We ran OFR2 on SrCd3O4 [Pm-3m, No. 221] and found that its energy of formation is -1.54 eV/atom.
When PbZnSSe [P63mc] (at 1 GPa) is calculated with DFT-LDA, the lowest optical phonon at the zone centre (negative if imaginary) is 20.20 cm⁻¹.
We ran r2SCAN meta-GGA on Hg2Zn3S3Te2 [R3m, No. 160] and found that its volume is 25.5 Å³/atom.
We ran DFT-LDA on PbSn4O9 [C2, No. 5] (remark: doubtful: it includes the strain energy of another functional's geometry) and found that its energy of formation is -1.79 eV/atom.
We ran DD-r²SCANH+SOC on Ga4SiGe3O14 [R-3m] and found that its calculated band gap is 3.80 eV.
When hexagonal ZrO [P-62m] is calculated with revTPSS (remark: doubtful: it includes the strain energy of another functional's geometry), the energy of formation is -2.76 eV/atom.
We ran SevenNet-0 (machine-learned potential) on TaTiW2 [P2/m] and found that its shear modulus (Hill average) is 38.14 GPa, its Young's modulus (Hill average) is 108.0 GPa, its Poisson's ratio (Hill average) is 0.416, its longitudinal speed of sound in a polycrystal is 4.224 km/s, its transverse speed of sound in a polycrystal is 1.600 km/s and its elastic Debye temperature is 211.8 K.
We ran N12 on KCaIrH6 [F-43m] and found that its lowest optical phonon at the zone centre (negative if imaginary) is 125.7 cm⁻¹, its mean electronic relative permittivity is 3.705, its long-wavelength refractive index (mean over directions) is 1.925 and its birefringence (extraordinary less ordinary index) is 0.000.
We ran PET-MAD-S 1.6 (machine-learned potential) on NaGeCl3 [R3c, No. 161] and found that its energy of formation is -1.38 eV/atom.
We ran r2SCAN meta-GGA on Mg2InHf3Ir6 [Immm, No. 71] (remark: without LO-TO splitting) and found that its top optical phonon is 314 cm-1.
When YNiAg [Cmcm, No. 63] is calculated with PET-OMat-S (machine-learned potential) (remark: without LO-TO splitting), the top optical phonon is 181 cm-1.
When BiAlO3 [P4mm] (at 20 GPa) is calculated with HSE06+BSE, the refractive index at 589 nm with excitons is 2.676.
When Au2S [Pn-3m, No. 224] (at a pressure of 1 GPa) is calculated with HSE06 hybrid DFT, the volume is 24.5 Å³/atom. In experiments on Au2S (Pn-3m) at ambient pressure, the volume is 21.09 Å³/atom (diffraction).
We ran MACE-MPA-0 (machine-learned potential) on SnCd2SSe2 [P3m1] and found that its volume is 24.1 Å³/atom.
We ran GFN1-xTB (tight binding) on 3R-MoS2 (remark: doubtful: it relaxed to a cell whose proportions differ from the given one's by over 8%) and found that its volume is 17.8 Å³/atom. When MoS2 (R3m) is measured, the volume is 17.61 Å³/atom (diffraction).
When AlTlBi2 [I-42d, No. 122] is calculated with r2SCAN meta-GGA, the lowest optical phonon at the zone centre (negative if imaginary) is 16.57 cm⁻¹.
We ran DFT-LDA on LuTaN2O [Fmm2, No. 42] and found that its energy of formation is -2.17 eV/atom.
When CsRb2MgBr5 [Immm, No. 71] is calculated with DFT (PBEsol) (remark: doubtful), the hole mass (harmonic mean over directions) is 1.954 m_e.
We ran r2SCAN meta-GGA on Al2In3Ga3N8 [P3m1, No. 156] and found that its volume is 12.7 Å³/atom.
We ran HSE06 hybrid DFT on ScInGa2N4 [Cm, No. 8] (in the ScInAl2N4 lattice) and found that its calculated smallest direct gap is 3.158 eV.
We ran MACE-MPA-0 (machine-learned potential) on CoNi2Ga [P4/mmm] (-1% uniaxial strain along [001]) and found that its lowest optical phonon at the zone centre (negative if imaginary) is 149.2 cm⁻¹.
We ran DFT (PBEsol) on Ag2Al3 [I4/mmm, No. 139] and found that its volume is 16.6 Å³/atom.
When Be4ZrTi [Immm, No. 71] (ε_biax = -0.5% in the (001) plane) is calculated with HSE06 hybrid DFT, the lowest optical phonon at the zone centre (negative if imaginary) is 105.8 cm⁻¹.
We ran SOGGA11 on K3AuSeS [R3c, No. 161] (remark: doubtful: it includes the strain energy of another functional's geometry) and found that its energy of mixing from K3AuSe2 and K3AuS2 in the R-3c structure is 1.023 meV/atom.
We ran DFT (PBEsol) on La3AuIn2 [P4/mmm, No. 123] (remark: without LO-TO splitting) and found that its top optical phonon is 114 cm-1.
We ran r2SCAN meta-GGA on RbLiGa2S4 [I-4] (+3% biaxial strain in the (100) plane) (remark: without LO-TO splitting) and found that its top optical phonon is 365 cm-1.
We ran DFT-LDA on CrFe2ScN [P4/mmm] and found that its net moment is 0.00 μB/atom.
When LiPr2Se3H [Immm, No. 71] is calculated with PBEsol+SOC, the net moment is 0.56 μB/atom.
We ran DFT-LDA on SnPbTi2O6 [I4mm, No. 107] (remark: doubtful: it relaxed to a cell whose proportions differ from the given one's by over 8%) and found that its mean electron mass is 0.81 m_e.
When TiAu2Al [P63/mmc, No. 194] is calculated with HSEsol, the calculated band gap is 0.00 eV.
When In4GaAlN6 [P3m1, No. 156] is calculated with GFN1-xTB (tight binding), the bulk modulus is 83 GPa.
When Ag2HgSiS2Se2 [C2, No. 5] is calculated with DFT (PBEsol), the calculated smallest direct gap is 0.388 eV.